{"compound": "Hf₂Ti₃TaN₆", "space_group": "Cm, #8", "method": "SevenNet-0 (machine-learned potential)", "VRH shear modulus G [GPa]": 101.7, "Hill-averaged Young's modulus [GPa]": 273.1, "VRH Poisson's ratio": 0.343, "longitudinal sound speed in the polycrystalline material [km s⁻¹]": 6.516, "polycrystalline transverse sound velocity [km s⁻¹]": 3.184, "Debye temperature (elastic) [K]": 485.3}
{"compound": "CuAu-I ordered InGaAs₂", "method": "SevenNet-0 (machine-learned potential)", "VRH shear modulus G [GPa]": 20.93, "Hill-averaged Young's modulus [GPa]": 54.77, "C11 [GPa]": 78.22, "C12 [GPa]": 26.62, "C13 [GPa]": 36.29, "C33 [GPa]": 73.72}
{"compound": "Pt₂Co₂SiTi₃", "space_group": "Pm, #6", "method": "PET-OMat-S (machine-learned potential)", "VRH shear modulus G [GPa]": 46.07, "Hill-averaged Young's modulus [GPa]": 127.2, "VRH Poisson's ratio": 0.380, "longitudinal sound speed in the polycrystalline material [km s⁻¹]": 4.912, "polycrystalline transverse sound velocity [km s⁻¹]": 2.160, "Debye temperature (elastic) [K]": 299.2}
{"compound": "davemaoite (monocalcium silicate)", "space_group": "Pm-3m, #221", "method": "DFT (PBEsol)", "VRH shear modulus G [GPa]": 160.9, "Hill-averaged Young's modulus [GPa]": 391.7, "C11 [GPa]": 379.3, "C12 [GPa]": 156.5, "C44 [GPa]": 205.8}
{"compound": "WPdGe", "space_group": "P-62m, #189", "method": "MACE-MPA-0 (machine-learned potential)", "VRH shear modulus G [GPa]": 65.75, "Hill-averaged Young's modulus [GPa]": 181.7, "C11 [GPa]": 327.4, "C12 [GPa]": 201.7, "C13 [GPa]": 238.2, "C33 [GPa]": 287.2}
{"compound": "LuSi2TaO8", "space_group": "I-4m2", "method": "DFT-LDA", "VRH shear modulus G [GPa]": 108.5, "Hill-averaged Young's modulus [GPa]": 282.7, "C11 [GPa]": 454.1, "C12 [GPa]": 72.51, "C13 [GPa]": 150.4}
{"compound": "Ga₆AlN₇", "space_group": "C2/m, #12", "method": "SevenNet-l3i5 (machine-learned potential)", "VRH shear modulus G [GPa]": 97.87, "Hill-averaged Young's modulus [GPa]": 255.2, "VRH Poisson's ratio": 0.304, "longitudinal sound speed in the polycrystalline material [km s⁻¹]": 7.179, "polycrystalline transverse sound velocity [km s⁻¹]": 3.813, "Debye temperature (elastic) [K]": 597.4}
{"compound": "SnO", "space_group": "Pmn21", "method": "optB88-vdW", "VRH shear modulus G [GPa]": 9.24, "Hill-averaged Young's modulus [GPa]": 23.39, "energy per atom referenced to the P4/nmm structure [meV atom⁻¹]": 64.64}
{"compound": "SnGeS2", "space_group": "Cm", "method": "DFT (PBEsol)", "remark": "doubtful", "VRH shear modulus G [GPa]": 30.34, "Hill-averaged Young's modulus [GPa]": 75.56, "VRH Poisson's ratio": 0.245, "longitudinal sound speed in the polycrystalline material [km s⁻¹]": 4.267, "polycrystalline transverse sound velocity [km s⁻¹]": 2.478, "Debye temperature (elastic) [K]": 294.6}
{"compound": "rock-salt SnS", "space_group": "Fm-3m", "method": "PET-OMAD-S (machine-learned potential)", "VRH shear modulus G [GPa]": 25.06, "Hill-averaged Young's modulus [GPa]": 66.22, "C11 [GPa]": 149.6, "C12 [GPa]": 17.88, "C44 [GPa]": 11.35, "VRH Poisson's ratio": 0.321, "observed": "SnS (Pnma): shear modulus 14.5 GPa (ultrasonic pulse echo), Young's modulus 39.6 GPa (ultrasonic pulse echo), Poisson's ratio 0.251 (polycrystal, 97% dense, ultrasonic longitudinal and transverse speeds)"}
{"compound": "YIn3N4", "space_group": "Pm-3m", "method": "r2SCAN meta-GGA", "VRH shear modulus G [GPa]": 108.9, "Hill-averaged Young's modulus [GPa]": 270.5, "C11 [GPa]": 293.1, "C12 [GPa]": 116.0, "C44 [GPa]": 125.0}
{"compound": "hexagonal close-packed elemental ruthenium", "method": "EAM (force field)", "VRH shear modulus G [GPa]": 192.4, "Hill-averaged Young's modulus [GPa]": 506.5, "C11 [GPa]": 681.6, "C12 [GPa]": 325.0, "C13 [GPa]": 335.1, "C33 [GPa]": 792.3, "observed": "shear modulus 170 GPa (hexagonal, 293 K), Young's modulus 417 GPa (cph), C11 563 GPa, C12 188 GPa (hcp, 300 K), C13 168.2 GPa (hcp), C33 626 GPa (single crystal, 295 K, picosecond acoustics)"}
{"compound": "Ga₂Al₂SnO₈", "space_group": "C2/m, #12", "method": "SevenNet-0 (machine-learned potential)", "VRH shear modulus G [GPa]": 69.60, "Hill-averaged Young's modulus [GPa]": 179.9, "VRH Poisson's ratio": 0.292, "longitudinal sound speed in the polycrystalline material [km s⁻¹]": 6.914, "polycrystalline transverse sound velocity [km s⁻¹]": 3.744, "Debye temperature (elastic) [K]": 554.0}
{"compound": "Mg3Hg", "space_group": "Pm-3m", "method": "PET-OMat-S (machine-learned potential)", "VRH shear modulus G [GPa]": 13.86, "Hill-averaged Young's modulus [GPa]": 37.46, "C11 [GPa]": 50.33, "C12 [GPa]": 37.95, "C44 [GPa]": 23.56, "VRH Poisson's ratio": 0.352}
{"compound": "InGaSb₂", "space_group": "P3m1, #156", "method": "MACE-MPA-0 (machine-learned potential)", "VRH shear modulus G [GPa]": 21.80, "Hill-averaged Young's modulus [GPa]": 56.21, "C11 [GPa]": 74.74, "C12 [GPa]": 34.60, "C13 [GPa]": 23.81, "C33 [GPa]": 85.84}
{"compound": "Hg2SSe", "space_group": "P-4m2", "system": "on the lattice of Cd2SSe", "method": "DFT (PBEsol)", "VRH shear modulus G [GPa]": 10.90, "Hill-averaged Young's modulus [GPa]": 31.01, "C11 [GPa]": 89.70, "C12 [GPa]": 48.71, "C13 [GPa]": 62.63, "C33 [GPa]": 75.34}
{"compound": "CuAu-ordered Ga₂PAs", "space_group": "P-4m2, #115", "method": "DFT (PBE)", "VRH shear modulus G [GPa]": 45.92, "Hill-averaged Young's modulus [GPa]": 112.6, "C11 [GPa]": 138.1, "C12 [GPa]": 21.26, "C13 [GPa]": 46.85}
{"compound": "Nb₆PtPd", "space_group": "P4/mmm, #123", "method": "PET-OMat-S (machine-learned potential)", "VRH shear modulus G [GPa]": 50.01, "Hill-averaged Young's modulus [GPa]": 137.6, "C11 [GPa]": 256.5, "C12 [GPa]": 136.6, "C13 [GPa]": 159.2, "C33 [GPa]": 231.1}
{"compound": "Ga₄PAs₂Sb", "space_group": "P3m1, #156", "method": "r2SCAN meta-GGA", "VRH shear modulus G [GPa]": 42.98, "Hill-averaged Young's modulus [GPa]": 106.5, "C11 [GPa]": 129.3, "C12 [GPa]": 43.81, "C13 [GPa]": 27.24, "C33 [GPa]": 156.1}
{"compound": "LuScCl₆", "space_group": "R3, #146", "method": "PET-OMat-S+D3(BJ) (machine-learned potential)", "VRH shear modulus G [GPa]": 7.88, "Hill-averaged Young's modulus [GPa]": 20.10, "C11 [GPa]": 38.09, "C12 [GPa]": 17.67, "C13 [GPa]": 3.50, "C33 [GPa]": 20.53}
{"compound": "Ge₁₁C", "space_group": "P3m1, #156", "method": "SevenNet-0 (machine-learned potential)", "VRH shear modulus G [GPa]": 18.98, "Hill-averaged Young's modulus [GPa]": 51.13, "C11 [GPa]": 71.01, "C12 [GPa]": 42.34, "C13 [GPa]": 43.65, "C33 [GPa]": 110.2}
{"compound": "Sc₄InGaN₆", "space_group": "C2/m, #12", "method": "PET-OMat-S+D3(BJ) (machine-learned potential)", "VRH shear modulus G [GPa]": 114.7, "Hill-averaged Young's modulus [GPa]": 289.0}
{"compound": "Nb₁₂Pt₂AgAl", "space_group": "P2/m, #10", "method": "MACE-MPA-0 (machine-learned potential)", "VRH shear modulus G [GPa]": 77.26, "Hill-averaged Young's modulus [GPa]": 201.4, "VRH Poisson's ratio": 0.304, "longitudinal sound speed in the polycrystalline material [km s⁻¹]": 5.334, "polycrystalline transverse sound velocity [km s⁻¹]": 2.832, "Debye temperature (elastic) [K]": 361.8}
{"compound": "Fe₄Co₃", "space_group": "R3, #146", "method": "MEAM (force field)", "VRH shear modulus G [GPa]": 61.43, "Hill-averaged Young's modulus [GPa]": 167.7, "C11 [GPa]": 321.6, "C12 [GPa]": 179.5, "C13 [GPa]": 130.5, "C33 [GPa]": 342.6}
{"compound": "In2Y3Al3N8", "space_group": "Cm", "method": "SevenNet-0 (machine-learned potential)", "VRH shear modulus G [GPa]": 39.32, "Hill-averaged Young's modulus [GPa]": 106.5, "VRH Poisson's ratio": 0.355, "longitudinal sound speed in the polycrystalline material [km s⁻¹]": 6.026, "polycrystalline transverse sound velocity [km s⁻¹]": 2.860, "Debye temperature (elastic) [K]": 389.4}
{"compound": "ZrTaNbVC₄", "space_group": "R3m, #160", "method": "PET-OMat-S (machine-learned potential)", "VRH shear modulus G [GPa]": 170.4, "Hill-averaged Young's modulus [GPa]": 420.8, "C11 [GPa]": 481.6, "C12 [GPa]": 148.7, "C13 [GPa]": 166.5, "C33 [GPa]": 449.0}
{"compound": "rock-salt titanium(IV) carbide", "method": "GFN1-xTB (tight binding)", "VRH shear modulus G [GPa]": 140.4, "Hill-averaged Young's modulus [GPa]": 359.6, "C11 [GPa]": 463.5, "C12 [GPa]": 177.4, "C44 [GPa]": 138.7, "VRH Poisson's ratio": 0.280, "observed": "shear modulus 182 GPa (isotropic average of measured elastic constants), Young's modulus 430 GPa (whisker), C11 512 GPa (single crystal), C12 113 GPa (cubic, single crystal, 298 K), C44 175 GPa, Poisson's ratio 0.19 (ceramic, 298 K, hot-pressed, pulse echo overlap)"}
{"compound": "CoNi2SO6", "space_group": "R3", "method": "SevenNet-l3i5 (machine-learned potential)", "VRH shear modulus G [GPa]": 44.03, "Hill-averaged Young's modulus [GPa]": 116.6, "C11 [GPa]": 211.5, "C12 [GPa]": 96.04, "C13 [GPa]": 44.35, "C33 [GPa]": 206.9}
{"compound": "Li₄Mg₂SiSn", "space_group": "Cmm2, #35", "method": "MACE-MPA-0 (machine-learned potential)", "VRH shear modulus G [GPa]": 26.05, "Hill-averaged Young's modulus [GPa]": 64.13, "VRH Poisson's ratio": 0.231, "longitudinal sound speed in the polycrystalline material [km s⁻¹]": 5.324, "polycrystalline transverse sound velocity [km s⁻¹]": 3.149, "Debye temperature (elastic) [K]": 399.0}
{"compound": "Ba₂FeTaO₆ (barium iron tantalate)", "space_group": "P4/mmm, #123", "method": "MACE-MPA-0 (machine-learned potential)", "VRH shear modulus G [GPa]": 80.88, "Hill-averaged Young's modulus [GPa]": 203.8, "C11 [GPa]": 271.9, "C12 [GPa]": 95.57, "C13 [GPa]": 92.91, "C33 [GPa]": 186.0}
{"compound": "Sr₂ZrMnO₆", "space_group": "P4/mmm, #123", "method": "PET-OMat-S (machine-learned potential)", "remark": "not the ground state", "VRH shear modulus G [GPa]": 95.33, "Hill-averaged Young's modulus [GPa]": 232.8, "C11 [GPa]": 278.4, "C12 [GPa]": 101.4, "C13 [GPa]": 60.17, "C33 [GPa]": 258.6}
{"compound": "Hf₂SnSiO₈", "space_group": "I-4m2, #119", "method": "DFT (PBEsol)", "VRH shear modulus G [GPa]": 68.58, "Hill-averaged Young's modulus [GPa]": 185.7, "C11 [GPa]": 329.0, "C12 [GPa]": 126.4, "C13 [GPa]": 144.2}